Calculated properties

[rev-vdW-DF2] fergusonite LuNbO4 [C2/c], (010) surface, 5.4 Å film: electron affinity (EA) = 3.4 eV
[HSE06@PBE] PbCl2, (001) film, about 9 Å thick, with Br for the outermost Cl: theoretical band gap = 4.1 eV
[r2SCAN] Lu2HfIn5 [Cmmm]: density of states within about 0.4 eV of the Fermi energy = 0.577 states/eV per atom, energy relative to the composition-weighted average of Lu3In5 and Hf3In5 in their Cmmm forms = 17.00 meV/atom
[HSE06] Ir3Rh [P6_3/mmc]: theoretical band gap = 0.0 eV
[r2SCAN+rVV10] K2PdNiH6 [P-3m1], Al atom occupying a Ni lattice site (Al_Ni), 1 of 6 replaced (remark: doubtful: it includes the strain energy of another functional's geometry): substitutional energy = 0.4 eV
[PBEsol] CoCuAl6 [Pmmm], neutral Co vacancy, 32-atom cell, from the pure elements: E_form = 1.4 eV
[HSE06] Cu2GaAlTe4 [I-42m]: theoretical largest spacing between adjacent energy levels near the Fermi level = 1.055 eV, theoretical HOMO-LUMO gap = 1.055 eV [experimental value: Cu2GaAlTe4 (alloy, I-42d): band gap = 1.45 eV (nanostructure)]
[r2SCAN] Y2Ni3B6(010) slab [Cmmm], 4.3 Å thick: work function φ = 2.9 eV
[PBEsol] Li3LuBr6 [C2], neutral interstitial O (O_i), 50-atom supercell, referenced to the pure elements: E_form = 0.0 eV
[r2SCAN] A15 Ta3Pt, Pd atom occupying a Pt lattice site (Pd_Pt), 1 of 8 replaced: lattice parameter a = 5.164 Å, mean dopant–neighbour distance over the 12 closest atoms = 2.889 Å, per-atom volume change ΔV/V0 = 0.007 %
[HSE06] MgV2O5 [Cmcm], Cd atom occupying a vanadium lattice site (Cd_V), Cd doping level: 12.5% (remark: doubtful): theoretical largest spacing between adjacent energy levels near the Fermi level = 1.420 eV
[PBEsol] Sc5CO5 [C2/m], (100) surface, 9.4 Å film: work function φ = 2.2 eV